Q: What does DFT-r2SCAN give for B3CoRe3 (Cmcm, No. 63)?
A: The E_f is -0.18 eV/atom.

Q: What does DFT-r2SCAN give for the (010) surface of FNOSr3 (Imm2, No. 44)?
A: The VBM depth below vacuum is 2.26 eV.

Q: What does DFT-r2SCAN give for K2Li4SrGe8Si16P24 (P4/m)?
A: The mean atomic volume is 22.0 Å³/atom.

Task: estimate the DFT-r2SCAN result for O12V5 (Pmmn, No. 59).
Answer: bulk modulus B0 62 GPa

Q: What does r2SCAN+rVV10 give for AlBe2SbTe2 (Imm2, No. 44)?
A: The mean atomic volume is 24.6 Å³/atom.

Task: estimate the r2SCAN+U+rVV10 result for Cu5GaRuV6O23 (P21).
Answer: mean atomic volume 11.1 Å³/atom

Task: estimate the DFT-r2SCAN result for the (010) surface of GaSiTa (Cmcm, No. 63) (remark: on (010), next to Ta).
Answer: kinetic barrier to dissociative adsorption of H2 gas with the r2SCAN meta-GGA 0.25 eV, r2SCAN activation energy for dissociation of adsorbed H2 0.31 eV and energy of the H2 dissociation transition state with the r2SCAN functional 0.25 eV

Q: What does HSE06 with spin-orbit coupling where it matters, at 300 K give for BeCd2Te3 (Cmc2_1, No. 36) (carriers: holes)?
A: The m*_DOS,h (HSE06) is 0.44 m_e.

Q: What does DFT-r2SCAN give for F6InK3 (Pn-3, No. 201)?
A: The mean atomic volume is 18.0 Å³/atom.
When F6InK3 (Fd-3) is measured, the volume is 17.36 Å³/atom (diffraction).

Q: What does DFT-r2SCAN give for SrO (P-3m1)?
A: The mean atomic volume is 17.1 Å³/atom.
Experiment gives SrO (Fm-3m) a volume of 14.99 Å³/atom (diffraction).

Q: What does r2SCAN+rVV10 give for Te2Ti (P-31c, No. 163)?
A: The ρ_calc is 5.79 g/cc, the energy above the convex hull of competing phases is 23 meV/atom, the E_coh is 4.12 eV/atom and the N(EF) is 0.45 per eV per atom.
Experimentally, Te2Ti (P-3m1) has a cohesive energy of 3.84 eV per atom (heats of formation). Experimentally, Te2Ti (hexagonal, P-3m1) has a density of 6.34 g/cm³.

Q: What does DFT-HSE06 give for F24In3Li2NaRh4 (R-3, No. 148)?
A: The computed lowest direct bandgap is 3.82 eV.

Q: What does r2SCAN+rVV10 give for C17H23 (P-3, No. 147)?
A: The mean atomic volume is 8.4 Å³/atom.

Task: estimate the r2SCAN+rVV10 result for O7Th4 (Fd-3m, No. 227).
Answer: mean atomic volume 15.8 Å³/atom

Task: estimate the DFT-r2SCAN result for the (001) surface of AlBiS2 (P2/c, No. 13).
Answer: surface energy γ 0.35 J/m^2

Task: estimate the DFT-r2SCAN result for Al2Cr3O12 (R-3, No. 148).
Answer: bulk modulus B0 33 GPa

Task: estimate the r2SCAN+rVV10 result for the (130) surface of AsIn6P5 (C222, No. 21).
Answer: surface energy γ 0.82 J/m^2

Task: estimate the DFT-r2SCAN result for half-Heusler GeIrTa.
Answer: ion-clamped dielectric constant (r²SCAN) 16.47

Task: estimate the DFT-r2SCAN result for Mn2FeN3 (C2/c).
Answer: bulk modulus B0 182 GPa

Task: estimate the r2SCANh result for B8BeCu16Ga6S32Zr (P-4, No. 81).
Answer: computed band gap with SOC 1.59 eV, ρ_calc 4.23 g/cc and energy above the convex hull of competing phases 24 meV/atom

Task: estimate the DFT-r2SCAN result for Mo2PdB2 (Pmmn).
Answer: shear modulus G 136 GPa and elastic modulus 349 GPa

Q: What does DD-RSH-CAM with spin-orbit coupling give for ScAlSe3 (Pnma)?
A: The computed energy band gap is 3.22 eV.

Task: estimate the DFT-r2SCAN result for BaC12O6Ti15 (C2/m, No. 12).
Answer: mean atomic volume 11.7 Å³/atom

Task: estimate the DFT-r2SCAN result for As2Cs5Ni (P-3m1, No. 164).
Answer: E_f -0.36 eV/atom